According to r²SCAN, a niobium substitutional on chromium in titanium chromium phosphide TiCrP (P6̄2m, no. 189) (1 in every 9 substituted) has a lattice parameter a of 6.440 angstrom, a lattice parameter c of 3.256 angstrom, an average distance from the dopant site to its 12 nearest neighbors of 2.698 angstrom and an atomic volume change ΔΩ/Ω_0 of 2.473 %.
According to r²SCAN, In₃GaAs₃Bi (Amm2, no. 38) has a lattice parameter a of 4.352 angstrom, a lattice constant b of 8.742 angstrom and a lattice parameter c of 12.36 angstrom.
At the PBE+D3(BJ) level, ordered Na₀.₅Li₀.₅NbBr₆ (Pc, no. 7) shows a lattice parameter a of 6.552 angstrom, a lattice constant b of 7.103 angstrom, a lattice parameter c of 19.75 angstrom, a crystal density of 4.244 g/cm^3, a mean nearest-neighbour (NN) spacing of 2.551 angstrom and a conventional-cell β of 90.88 deg.
At the PBE+D3(BJ) level, ordered NbWS₀.₅Se₃.₅ (P3m1, no. 156) shows a lattice parameter a of 3.329 angstrom and a lattice parameter c of 25.20 angstrom.
At the GGA-PBEsol level, ordered NaMnAs₀.₅Sb₀.₅ (P4mm, no. 99) shows a lattice parameter a of 4.162 angstrom and a lattice parameter c of 7.243 angstrom.
At the GGA-PBEsol level, a germanium substitutional on phosphorus (site 1 of 2) in CaFeP₂O₇ (P1̄, no. 2) (1 in every 8 substituted) shows a lattice parameter a of 6.472 angstrom, a lattice constant b of 6.531 angstrom, a lattice parameter c of 6.574 angstrom, an average distance from the dopant site to its 4 nearest neighbors of 1.755 angstrom and an atomic volume change ΔΩ/Ω_0 of 1.468 %.
According to GGA-PBEsol, Nb substituting for Ta in TaN (P-6m2) (under -2.4% of biaxial strain in the (0001) plane, 1 in 18) has a lattice parameter a of 2.854 angstrom, a lattice parameter c of 2.898 angstrom, an average distance from the dopant site to its 6 nearest neighbors of 2.203 angstrom and an atomic volume change ΔΩ/Ω_0 of -0.016 %.
According to GGA-PBE, a phosphorus substitutional on sulfur in ordered ZnS₀.₅Se₀.₅ (P6₃mc, no. 186) (1 in every 8 substituted) has a lattice parameter a of 3.944 angstrom, a lattice parameter c of 13.01 angstrom, an average distance from the dopant site to its 4 nearest neighbors of 2.329 angstrom and an atomic volume change ΔΩ/Ω_0 of -0.012 %.
At the GGA-PBEsol level, a sodium substitutional on strontium in SrGaGeH (P3m1, no. 156) (1 in every 9 substituted) shows a lattice parameter a of 4.194 angstrom, a lattice parameter c of 4.929 angstrom, an average distance from the dopant site to its 3 nearest neighbors of 2.423 angstrom and an atomic volume change ΔΩ/Ω_0 of 0.053 %.
At the GGA-PBE level, the Li-Cd-Pb-Sn compound Li₄Cd₂PbSn (R3̄m, no. 166) shows a lattice parameter a of 4.805 angstrom and a lattice parameter c of 23.57 angstrom.
At the GGA-PBE level, a (112̄0) slab of sodium chromium selenide NaCrSe₂ (~8 Å thick, indexed on the ordered crystal's axes) shows a lattice parameter a of 6.539 angstrom, a lattice constant b of 7.160 angstrom, a mean nearest-neighbour (NN) spacing of 2.574 angstrom and a distance between the outermost atomic planes of 5.829 angstrom.
At the r²SCAN level, a hafnium substitutional on scandium in La-Sc compound La₃Sc (Imm2, no. 44) (Hf doping level: 20%) shows a lattice parameter a of 3.682 angstrom, a lattice constant b of 11.75 angstrom, a lattice parameter c of 6.277 angstrom, an average distance from the dopant site to its 12 nearest neighbors of 3.539 angstrom and an atomic volume change ΔΩ/Ω_0 of -1.281 %.
According to GGA-PBE, beta-Sn (I4₁/amd, no. 141) has a lattice parameter a of 5.930 angstrom, a lattice parameter c of 3.228 angstrom, a crystal density of 6.947 g/cm^3, a mean nearest-neighbour (NN) spacing of 3.073 angstrom and a shortest interatomic contact of 3.073 angstrom. Experimentally, it has a = 5.832, c = 3.181 Å (white tin, tetragonal) and a density of 7.3 g/cm³ (white tin (β, body-centred tetragonal)).
According to GGA-PBEsol, TaZrCN (P4/mmm, no. 123) has a lattice parameter a of 3.168 angstrom, a lattice parameter c of 4.529 angstrom, a crystal density of 10.90 g/cm^3, a mean nearest-neighbour (NN) spacing of 2.240 angstrom and a shortest interatomic contact of 2.240 angstrom.
According to GGA-PBE, the Mg-Ag-Al compound MgAg₂Al (Fm3̄m, no. 225) has a lattice parameter a of 6.519 angstrom.
At the DFT-LDA level, InGa2AlO6 (R3) shows a lattice parameter a of 5.016 angstrom and a lattice parameter c of 13.43 angstrom.
According to GGA-PBEsol, LuCu5 (I-4m2) (under -2% of biaxial strain in the (001) plane) has a lattice parameter a of 4.776 angstrom and a lattice parameter c of 6.994 angstrom.
According to GGA-PBEsol, the platinum tin sulfide PtSnS (P2₁3, no. 198) has a lattice parameter a of 6.111 angstrom, a crystal density of 10.07 g/cm^3, a mean nearest-neighbour (NN) spacing of 2.494 angstrom and a shortest interatomic contact of 2.469 angstrom. Measurements on PtSnS (orthorhombic) find a density of 10.06 g/cm³ (X-ray density).
According to GGA-PBEsol, a niobium substitutional on tungsten in lithium zirconium tungsten oxide Li₂ZrWO₆ (R3, no. 146) (1 in every 4 substituted) has a lattice parameter a of 5.172 angstrom, a lattice parameter c of 13.93 angstrom, an average distance from the dopant site to its 6 nearest neighbors of 1.985 angstrom and an atomic volume change ΔΩ/Ω_0 of 0.674 %.
According to GGA-PBE, the titanium nickel aluminum phosphide Ti₂Ni₂AlP (R3m, no. 160) has a lattice parameter a of 3.961 angstrom and a lattice parameter c of 19.51 angstrom.
At the GGA-PBEsol level, Ga₂NAs (R3m, no. 160) shows a lattice parameter a of 3.574 angstrom, a lattice parameter c of 18.05 angstrom, a crystal density of 5.698 g/cm^3, a mean nearest-neighbour (NN) spacing of 2.089 angstrom and a shortest interatomic contact of 1.946 angstrom.
At the GGA-PBEsol level, double perovskite Sr₂ZnWO₆ (P2₁/c, no. 14) shows a lattice parameter a of 5.603 angstrom, a lattice constant b of 5.601 angstrom, a lattice parameter c of 9.678 angstrom, a crystal density of 6.975 g/cm^3, a mean nearest-neighbour (NN) spacing of 2.055 angstrom and a conventional-cell β of 125.3 deg. In the lab, Sr2ZnWO6 (P21/c) shows a = 5.632 Å (powder XRD, on the paper's own axes).
According to GGA-PBEsol, a germanium substitutional on silicon (site 1 of 2) in platinum palladium silicide PtPdSi₂ (P2₁/m, no. 11) (25% Ge-doped, at a (010) biaxial strain of -3% (ordered structure's axes)) has a lattice parameter a of 5.376 angstrom, a lattice constant b of 3.742 angstrom, a lattice parameter c of 5.799 angstrom, an average distance from the dopant site to its 8 nearest neighbors of 2.627 angstrom and an atomic volume change ΔΩ/Ω_0 of 1.614 %.
According to GGA-PBE, an ultrathin sheet of titanium selenide TiSe₂ has a lattice parameter a of 3.540 angstrom, a mean nearest-neighbour (NN) spacing of 2.564 angstrom, a distance between the outermost atomic planes of 3.095 angstrom and an average distance from Ti to its 6 nearest neighbors of 2.564 angstrom.